First-principles data

- SrMgMn2Ge2 (space group P4/nmm): hybrid DFT (HSE06) bandgap calculated with the HSE06 hybrid functional 0.00 eV
- Sc2Be3Zn (space group P63/mmc): DFT (r2SCAN) mean atomic volume 13.8 Å³/atom
- LuMoB4 (space group Cmmm): DFT (r2SCAN) heat of formation -0.67 eV per atom
- Mg2ThBr6 (space group P3m1): hybrid DFT (HSE06) calculated smallest valence-to-conduction band separation at the same k-point 1.44 eV
- KCuO (space group I41/amd): DFT (r2SCAN) net magnetization 0.00 μB/atom
- Rb2LiVO4 (space group Cmc21): DFT-PBE mean atomic volume 17.7 Å³/atom; vs experimental value: volume 17.05 Å³/atom (diffraction)
- B1 beryllia: DFT (r2SCAN) bulk elastic modulus 261 GPa; vs experimental value: BeO (P63mc): bulk modulus 220 GPa
- NaRhGeO4 (space group Pmmn): DFT (r2SCAN) calculated band gap 1.96 eV
- LiFeSe2 (space group I-42d): r²SCAN+rVV10 largest site-resolved magnetic moment 3.48 Bohr magnetons, net magnetization 0.00 T, energy of the lowest non-ferromagnetic order relative to the ferromagnetic state -456 meV per magnetic atom
- Li2PbGeS4 (space group I-42m): DFT (r2SCAN) D_calc 4.18 g/cc, energy above the convex hull of competing phases -14 meV atom⁻¹, E_coh 3.66 eV per atom; vs experimental value: density 4.244 g/cm³ (tetragonal, 173 K, calculated from X-ray cell)
- Ag3Fe(AsO4)2 (space group C2/m): r²SCAN+U calculated band gap 1.30 eV
- Hf2Nb2O9 (space group R-3m): DFT-PBE net magnetization 0.00 μB/atom
- Be2PN3 (space group Cmc21): DFT (r2SCAN) heat of formation -1.13 eV per atom
- Ba2CrF6 (space group Cmce): r²SCAN+U D_calc 5.17 g/cc
- BaAlF5 (space group Immm): DFT (r2SCAN) calculated band gap 8.16 eV
- Cs2FeO(PO4) (space group Ama2): r²SCAN+U D_calc 3.91 g/cc, energy above the convex hull of competing phases 5 meV atom⁻¹
- PtI4 (platinum tetraiodide) (space group P3121): r²SCAN+rVV10 mean atomic volume 36.3 Å³/atom; vs experimental value: PtI4 (Pbca): volume 34.80 Å³/atom (diffraction)
- BaMnCoP2 (space group P4/nmm): DFT (r2SCAN) D_calc 5.34 g/cc, energy above the convex hull of competing phases 15 meV atom⁻¹, E_coh 4.29 eV per atom, electronic density of states at the Fermi level N(EF) 0.19 per eV per atom
- AgNdSe2 (space group P-421m): hybrid DFT (HSE06) (remark: 4f levels left out) calculated band gap 1.79 eV
- Ag3PS4 (silver tetrathiophosphate) (space group I-43m): r²SCANh net magnetization 0.00 μB/atom
- SrLaAlO4 (space group Cmcm): hybrid DFT (HSE06) calculated band gap 4.60 eV
- La3W2N7 (space group I4/mmm): DFT (r2SCAN) D_calc 8.90 g/cc, energy above the convex hull of competing phases 65 meV atom⁻¹, E_coh 6.37 eV per atom, electronic density of states at the Fermi level N(EF) 0.14 per eV per atom
- Tl8Co3Cl14 (space group C2/m): r²SCAN+U+rVV10 largest site-resolved magnetic moment 2.62 Bohr magnetons, net magnetization 0.00 T
- NaCrGe2O6 (space group C2/c): DFT-PBE net magnetization 0.30 μB/atom